Calculated properties

| Compound | Symmetry | System | Method | Result | experiment |
|---|---|---|---|---|---|
| body-centered tetragonal NbO₂ | I4₁/a | - | DFT (r2SCAN) | formation enthalpy -2.79 eV per atom | formation enthalpy -2.75 eV/atom (298 K, thermochemical tables) |
| BaPd(IO₃)₄ | P1 | with r2SCAN cell and atomic positions | G₀W₀@PBE | calculated band-gap energy 3.76 eV | band gap 1.97 eV (UV-vis diffuse reflectance) |
| Na | Im-3m | - | revPBE+D3 | longitudinal wave velocity v_l 3.44 km s⁻¹; transverse elastic wave velocity 1.75 km s⁻¹; Debye temperature (Θ_D) 168 K | longitudinal speed of sound 3310 m/s (293 K), transverse speed of sound 1.7 km/s (293 K), Debye temperature 160 K (bcc, calorimetric) |
| β-CdTeO₃ | - | with r2SCAN cell and atomic positions | r2SCAN0 | calculated band-gap energy 4.82 eV | CdTeO3 (phase not stated): band gap 3.9 eV (direct) |
| Rb₂CuCl₄ | Cmce | - | AM05 | elastic stiffness coefficient c33 20.3 GPa; elastic stiffness coefficient c44 10.6 GPa; elastic stiffness coefficient c66 5.4 GPa | - |
| ZrCl₄ | P2/c | - | hybrid DFT (HSE06) | cell volume per atom 35.5 Å³ per atom | volume 27.82 Å³/atom (diffraction) |
| L12 FePd₃ | - | - | DFT (r2SCAN) | Fe spin moment 3.57 μ_B; Pd spin moment 0.35 μ_B | ordered moment 2.7 μB (Cu3Au type, for Fe), ordered moment 0.47 μB (for Pd, neutron diffraction) |
| KI | Fm-3m | - | rev-vdW-DF2 | TO phonon wavenumber at the Brillouin zone centre 105 cm-1 | zone-centre TO phonon 101 cm⁻¹ (rock-salt, single crystal, from assignment of second-order Raman spectra) |
| Tl₂Hg₃S₄ | C2/c | - | OFR2 | a-axis length 11.598 Å; b lattice parameter 6.696 Å; lattice constant c 13.082 Å; β angle 114.68 deg | - |
| Co₂VGa | Fm3̄m | - | PET-OMATPES (a learned potential that was trained on r2SCAN), at its own relaxed structure and not DFT's | cell volume per atom 11.7 Å³ per atom | volume 12.08 Å³/atom (diffraction) |
| scheelite-type NaIO₄ | I4₁/a | - | B3LYP | cell volume per atom 14.9 Å³ per atom | volume 14.18 Å³/atom (diffraction) |
| zinc-blende BSb | - | with r2SCAN cell and atomic positions | B3LYP | calculated band-gap energy 1.88 eV | - |